Calculated properties

Ca2 F6 Sr1 [P-3m1]
functional: PBEsol
formation energy per atom: -3.95 eV atom⁻¹

TiSnS4 [P2/m]
functional: r²SCAN
remark: doubtful: it includes the strain energy of another functional's geometry
formation energy per atom: -0.94 eV atom⁻¹

HfGeO4 [I41/a]
functional: r²SCAN
remark: doubtful: it includes the strain energy of another functional's geometry
formation energy per atom: -2.83 eV atom⁻¹

MoSi2-type Hf2Cu [I4/mmm]
functional: PBE
remark: doubtful: it includes the strain energy of another functional's geometry
formation energy per atom: -0.13 eV atom⁻¹

Au2 P3 [C2/m]
functional: LAK
remark: doubtful: it includes the strain energy of another functional's geometry
formation energy per atom: -0.15 eV atom⁻¹
expt.: formation enthalpy -24.1 kcal/mol (single crystal, 298 K)

CrFeTe2 [Imm2]
functional: LDA
remark: doubtful: it includes the strain energy of another functional's geometry
formation energy per atom: 0.21 eV atom⁻¹

In2Sc3N5 [C2/m]
functional: PET-MAD-S 1.6 (machine-learned potential)
formation energy per atom: -1.30 eV atom⁻¹

Hf3 O2 Sn1 Zr2 [C2]
functional: MACE-MPA-0 (machine-learned potential)
formation energy per atom: -1.41 eV atom⁻¹

Al2 As3 Ga1 In3 Sb3 [P31m]
functional: PBEsol
formation energy per atom: -0.11 eV atom⁻¹

C2 Ge1 N8 Si3 [Pm]
functional: r²SCAN
remark: doubtful
formation energy per atom: -0.34 eV atom⁻¹

I1 Mo1 P1 [P63mc]
functional: r²SCAN
remark: doubtful: it includes the strain energy of another functional's geometry
formation energy per atom: -0.02 eV atom⁻¹

O6 Sn1 Ti2 [C222]
functional: r²SCAN
formation energy per atom: -2.61 eV atom⁻¹

In4As3P [Cm]
functional: PBE
formation energy per atom: -0.24 eV atom⁻¹

SnPtS4 [P2/m], sheet, 1 layer
functional: PET-MAD-S 1.6+D3(BJ) (machine-learned potential)
formation energy per atom: -0.48 eV atom⁻¹

Ga1 In3 N6 Sc2 [Cm]
functional: PET-OMAD-S (machine-learned potential)
formation energy per atom: -0.67 eV atom⁻¹

Te2 Zr1 [P-3m1], two-dimensional crystal, 1 layer
functional: PBE+D3(BJ)
formation energy per atom: -0.73 eV atom⁻¹

Ga6 W1 Zr1 [C2/m]
functional: r²SCAN
remark: doubtful: it includes the strain energy of another functional's geometry
formation energy per atom: -0.22 eV atom⁻¹

beta-Si3N4 [P63/m]
functional: PBEsol+D3(BJ)
remark: doubtful: it includes the strain energy of another functional's geometry
formation energy per atom: -1.34 eV atom⁻¹
expt.: formation enthalpy -828 kJ/mol (powder, 298.15 K, fluorine combustion calorimetry)

La2 Sn1 [P63/mmc]
functional: optB88-vdW
remark: doubtful: it includes the strain energy of another functional's geometry
formation energy per atom: -0.59 eV atom⁻¹

MgSnAs2 [R3m]
functional: r²SCAN
remark: doubtful: it includes the strain energy of another functional's geometry
formation energy per atom: -0.36 eV atom⁻¹

Pd4 Sb4 Se1 Te3 [R3]
functional: PBE
remark: doubtful: it includes the strain energy of another functional's geometry
formation energy per atom: -0.32 eV atom⁻¹

Ni1 Pd1 Pt2 Si4 [Pm]
functional: PET-OMat-S (machine-learned potential)
formation energy per atom: -0.58 eV atom⁻¹

Al3 Ga1 Ir4 [Im-3m]
functional: PBE
remark: doubtful: it includes the strain energy of another functional's geometry
formation energy per atom: -0.82 eV atom⁻¹

orthorhombic perovskite CsPbBr3
functional: PBE
formation energy per atom: -1.42 eV atom⁻¹